Calculated properties

1. body-centered cubic Ag: WC+SOC density of states within about 0.2 eV of the Fermi level 0.280 states/eV per atom, mean Fermi velocity 13.74 10⁵ m/s
2. lacunar spinel V4GaS8 (F-43m, No. 216): r2SCAN meta-GGA net moment 0.39 μB/atom; vs experiment: saturation moment per atom 0.062 μB
3. Ga4Te2SeS (P3m1, No. 156): PBE+D3(BJ) (remark: without LO-TO splitting) top optical phonon 294 cm-1
4. BaZr2O5 (C2/m, No. 12): GGA-PBE mean electron mass 1.03 m_e
5. B2 CoAl (Pm-3m): WC volume 11.4 Å³/atom
6. wurtzite AlP (P63mc, No. 186), -2% uniaxial strain along [1-100]: GGA-PBEsol mean transverse strain 0.534 %
7. TiNiSi2 (P4/mmm, No. 123), -3% biaxial strain in the (001) plane: DFT-LDA volume 11.7 Å³/atom
8. AgInBi2 (P-6m2, No. 187), on the lattice of AgInSn2: GGA-PBEsol (remark: doubtful) density of states within about 0.2 eV of the Fermi level 0.488 states/eV per atom
9. HfSnS4 (P-3m1): GW (G0W0@PBE) theoretical band gap 1.82 eV
10. TiSiO4 (Pmma, No. 51): GGA-PBE (remark: doubtful) hole mass (harmonic mean over directions) 1.335 m_e
11. PbZnSSe (P3m1), at 4 GPa: GGA-PBE change in volume -8.538 %
12. Cd5HgS5Se (P3m1, No. 156): PET-OMAD-S (machine-learned potential) bulk modulus 58 GPa
13. SnZr2CGe2 (I-4m2, No. 119), -3% biaxial strain in the (001) plane: r2SCAN meta-GGA (remark: doubtful) energy relative to the unstrained cell 10.08 meV/atom
14. ordered ZnSe0.5Te0.5 (P3m1, No. 156): LAK volume 26.9 Å³/atom
15. BiScSe2Te, sheet: GGA-PBE ionization energy 5.93 eV
16. MgHg3Zn2S6 (P3m1, No. 156), -2.25% uniaxial strain along [0001]: MACE-MPA-0+D3(BJ) (machine-learned potential) volume 23.0 Å³/atom
17. GeSb2Se4, nanosheet, +1% uniaxial strain in its plane, at right angles to a shortest lattice vector: rev-vdW-DF2 work function 5.04 eV
18. TiSnS4 (I-4m2, No. 119), at 3 GPa: HSE06 hybrid DFT theoretical band gap 1.22 eV
19. SnHfO4 (Pnc2, No. 30): PET-OMat-S (machine-learned potential) volume 12.4 Å³/atom
20. Na2HgO2 (I4/mmm, No. 139): WC mean electron mass 0.55 m_e
21. ordered Ta0.5Nb0.5N (P-6m2, No. 187), -3.6% biaxial strain in the (0001) plane: GGA-PBEsol density of states within about 0.2 eV of the Fermi level 0.061 states/eV per atom, energy relative to the unstrained cell 75.82 meV/atom, mean in-plane stress, positive in tension -33.16 GPa
22. TaNbCN (P4/mmm, No. 123), +2.4% biaxial strain in the (001) plane, other dimensions held: DFT-LDA density of states within about 0.2 eV of the Fermi level 0.426 states/eV per atom, mean Fermi velocity 8.357 10⁵ m/s
23. Cs4ZnCl6 (Im-3m, No. 229): GGA-PBEsol hole mass (harmonic mean over directions) 2.646 m_e, shear modulus (Hill average) 7.82 GPa, Young's modulus (Hill average) 19.37 GPa, elastic constant C11 20.27 GPa, elastic constant C12 8.39 GPa
24. Al2InGaO6 (R3, No. 146), at 4 GPa: LAK (remark: doubtful: the cell isn't fully relaxed) volume 9.8 Å³/atom
25. O3-type NaCrS2 (R-3m, No. 166): GGA-PBEsol volume 17.4 Å³/atom; vs experiment: volume 17.67 Å³/atom (4 K, diffraction)
26. GaAlAsSb (R3m, No. 160): PET-OMAD-S (machine-learned potential) (remark: without LO-TO splitting) top optical phonon 350 cm-1
27. CuSnPbBr6 (P312, No. 149), at 8 GPa: rVV10 density of states within about 0.2 eV of the Fermi level 0.207 states/eV per atom
28. CaSc2Si2O8 (P-3c1, No. 165), -0.8% biaxial strain in the (0001) plane: GGA-PBE strain normal to the (0001) plane 0.848 %
29. Sr2ZrTiO6 (P4/mmm, No. 123), at 5 GPa: GGA-PBE volume 13.0 Å³/atom
30. MoFeB8 (C2/m, No. 12): PET-OMat-S (machine-learned potential) volume 7.9 Å³/atom
31. ordered Cd0.5Zn0.5O (R3m, No. 160), +1% biaxial strain in the (11-20) plane: SevenNet-l3i5+D3(BJ) (machine-learned potential) (remark: without LO-TO splitting) top optical phonon 532 cm-1
32. Ga3As2Sb (P3m1, No. 156): WC energy of formation -0.22 eV/atom